LiGaSe2 (I-42d); GGA-PBEsol; average volume per atom: 23 Å3/atom [experiment: LiGaSe2 (Pna21): volume = 22.98 Å³/atom (diffraction)]
rhombohedral GeSi11C2 (R3m); GGA-PBEsol; average volume per atom: 17 Å3/atom
α-trisilicon tetranitride, (0001) biaxial strain, ε = -2.4%; GFN1-xTB (tight binding); average volume per atom: 11 Å3/atom [experiment: unstrained Si3N4 (P31c): volume = 10.49 Å³/atom (diffraction)]
L12 VPt3; r²SCAN; average volume per atom: 15 Å3/atom [experiment: volume = 14.59 Å³/atom (diffraction)]
tetragonal Cd5OSe4 (I4/mmm); GGA-PBEsol; average volume per atom: 21 Å3/atom
cubic CdMgAl4O8 (F-43m); GGA-PBE; average volume per atom: 10 Å3/atom
trigonal GaBP2 (P3m1); GGA-PBEsol; average volume per atom: 16 Å3/atom
Cd2HgS2Se (P3m1); Stillinger-Weber (force field); average volume per atom: 26 Å3/atom